Simulation summary

compound & space group & system & functional & remark & result & expt. \\
\hline
MnCuSb & F-43m & - & optB86b-vdW & not the ground state & mean density of states in a window of roughly ±0.2 eV centred on E_F 0.521 states/eV per atom; ⟨v_F⟩ 5.376 10⁵ m/s; spin polarisation in the vicinity of the Fermi level -33.84 %; largest single-site spin moment (m_max) 3.855 μB & ordered moment = 3.95 μB (cubic half-Heusler, for Mn) \\
tetragonal FeCo2 & I4/mmm & - & PW91 & - & mean density of states in a window of roughly ±0.2 eV centred on E_F 0.793 states/eV per atom; ⟨v_F⟩ 3.759 10⁵ m/s; spin polarisation in the vicinity of the Fermi level -50.92 %; largest single-site spin moment (m_max) 2.558 μB & - \\
MnSe & - & 2D sheet, with the lattice vectors of FeSe & PBE & doubtful & mean density of states in a window of roughly ±0.2 eV centred on E_F 0.523 states/eV per atom; spin polarisation in the vicinity of the Fermi level 2.67 % & - \\
tetragonal Nb2Ti3N5 & I4/mmm & uniaxial [100] strain of +2% & rSCAN & - & mean density of states in a window of roughly ±0.2 eV centred on E_F 0.449 states/eV per atom & - \\
PtNi3Ge2Si2 & Pm & at 6 GPa & PBE & - & mean density of states in a window of roughly ±0.2 eV centred on E_F 0.313 states/eV per atom & - \\
Ni4GeSi3 & Pm & - & PBEsol & - & mean density of states in a window of roughly ±0.2 eV centred on E_F 0.254 states/eV per atom & - \\
rhombohedral TaBGe2 & R3m & - & revTPSS & - & mean density of states in a window of roughly ±0.2 eV centred on E_F 0.750 states/eV per atom; ⟨v_F⟩ 5.293 10⁵ m/s & - \\
tetragonal FeRu & P4/nmm & -1.5% equibiaxial strain in (001) & PBEsol & - & mean density of states in a window of roughly ±0.2 eV centred on E_F 1.090 states/eV per atom; spin polarisation in the vicinity of the Fermi level -1.65 %; largest single-site spin moment (m_max) 2.245 μB; strain energy E_s 5.516 meV per atom; average in-plane normal stress (+ tensile, − compressive) -4.673 GPa & - \\
hexagonal Ti2SiPb & P-6m2 & -1.5% equibiaxial strain in (0001) & PBE & - & mean density of states in a window of roughly ±0.2 eV centred on E_F 0.741 states/eV per atom; strain energy E_s 4.100 meV per atom; average in-plane normal stress (+ tensile, − compressive) -1.300 GPa & - \\
rhombohedral ZrMoCN & R3m & - & PBE & - & mean density of states in a window of roughly ±0.2 eV centred on E_F 0.386 states/eV per atom; ⟨v_F⟩ 4.852 10⁵ m/s & - \\
Ni & Im-3m & - & revPBE & - & mean density of states in a window of roughly ±0.2 eV centred on E_F 1.649 states/eV per atom; ⟨v_F⟩ 2.674 10⁵ m/s; spin polarisation in the vicinity of the Fermi level -71.62 %; largest single-site spin moment (m_max) 0.626 μB & Ni (Fm-3m): ordered moment = 0.62 μB (for Ni, neutron scattering) \\
monoclinic Pd2GeSi & P21/m & uniaxial [010] strain of +0.75% & RPBE & - & mean density of states in a window of roughly ±0.2 eV centred on E_F 0.279 states/eV per atom & - \\
TaS2 & - & 2D sheet, biaxial in-plane strain ε = +1.6% & LDA & - & mean density of states in a window of roughly ±0.2 eV centred on E_F 0.716 states/eV per atom & - \\
rhombohedral CuBiTe2 & R-3m & - & MS2 & - & mean density of states in a window of roughly ±0.2 eV centred on E_F 0.320 states/eV per atom; ⟨v_F⟩ 6.671 10⁵ m/s & - \\
hexagonal LaAgZn & P-6m2 & uniaxial [11-20] strain of +2% & PBE & - & mean density of states in a window of roughly ±0.2 eV centred on E_F 0.750 states/eV per atom; strain energy E_s 1.663 meV per atom; uniaxial stress (tension positive) 1.285 GPa & - \\
La2Co3AuSi4 & P-4m2 & - & r2SCAN & - & mean density of states in a window of roughly ±0.2 eV centred on E_F 0.463 states/eV per atom; spin polarisation in the vicinity of the Fermi level -1.92 %; largest single-site spin moment (m_max) 1.591 μB & - \\
orthorhombic BiSb3Se2Te4 & Imm2 & under 1.5 GPa & LDA & - & mean density of states in a window of roughly ±0.2 eV centred on E_F 0.589 states/eV per atom & - \\
orthorhombic Zn3Ga & Immm & - & LDA & - & mean density of states in a window of roughly ±0.2 eV centred on E_F 0.285 states/eV per atom; ⟨v_F⟩ 13.19 10⁵ m/s & - \\
B11 TiCu & - & under 6 GPa & LDA & - & mean density of states in a window of roughly ±0.2 eV centred on E_F 0.556 states/eV per atom; ⟨v_F⟩ 4.040 10⁵ m/s & - \\
C54-TiSi2 & - & uniaxial [100] strain of +0.75% & PBEsol & - & mean density of states in a window of roughly ±0.2 eV centred on E_F 0.376 states/eV per atom & - \\
monoclinic MoAg & P21/m & - & PBE & - & mean density of states in a window of roughly ±0.2 eV centred on E_F 0.530 states/eV per atom & - \\
orthorhombic WRu3 & Pmmm & - & SCAN & - & mean density of states in a window of roughly ±0.2 eV centred on E_F 0.882 states/eV per atom; ⟨v_F⟩ 4.340 10⁵ m/s & - \\
hexagonal PbTiN2 & P-6m2 & - & PBEsol & - & mean density of states in a window of roughly ±0.2 eV centred on E_F 0.718 states/eV per atom; ⟨v_F⟩ 3.053 10⁵ m/s; spin polarisation in the vicinity of the Fermi level 41.05 %; largest single-site spin moment (m_max) 0.858 μB & - \\
tetragonal RhHgPb4 & I422 & - & PBEsol & - & mean density of states in a window of roughly ±0.2 eV centred on E_F 0.564 states/eV per atom & - \\
tetragonal SiC & I-4m2 & biaxially strained by +2% in the (001) plane, cell otherwise fixed & PBE+D3(BJ)-ATM & - & mean density of states in a window of roughly ±0.2 eV centred on E_F 0.241 states/eV per atom; average in-plane normal stress (+ tensile, − compressive) 6.514 GPa & - \\
tetragonal PdCdSb3 & I4mm & - & r2SCAN & doubtful & mean density of states in a window of roughly ±0.2 eV centred on E_F 0.447 states/eV per atom & - \\
FeMnSSe & R3m & +2.4% biaxial strain in the (10-10) plane, other dimensions held & PBEsol & doubtful & mean density of states in a window of roughly ±0.2 eV centred on E_F 0.497 states/eV per atom; spin polarisation in the vicinity of the Fermi level 53.38 % & - \\
trigonal InAlNSb & P3m1 & - & PBEsol & - & mean density of states in a window of roughly ±0.2 eV centred on E_F 0.228 states/eV per atom & - \\
hexagonal TaN & P63/mmc & with the lattice vectors of MoN & WC & - & mean density of states in a window of roughly ±0.2 eV centred on E_F 0.266 states/eV per atom; ⟨v_F⟩ 4.955 10⁵ m/s & - \\
tetragonal Pd3Pt5 & I4/mmm & - & PBE & - & mean density of states in a window of roughly ±0.2 eV centred on E_F 1.897 states/eV per atom & - \\
1T-NbS2 & P-3m1 & - & PBE+D3(BJ) & - & mean density of states in a window of roughly ±0.2 eV centred on E_F 0.546 states/eV per atom; ⟨v_F⟩ 4.807 10⁵ m/s & - \\
cubic La2TiMnS6 & Fm-3m & - & PBEsol & - & mean density of states in a window of roughly ±0.2 eV centred on E_F 0.429 states/eV per atom; spin polarisation in the vicinity of the Fermi level -18.06 %; largest single-site spin moment (m_max) 2.688 μB & - \\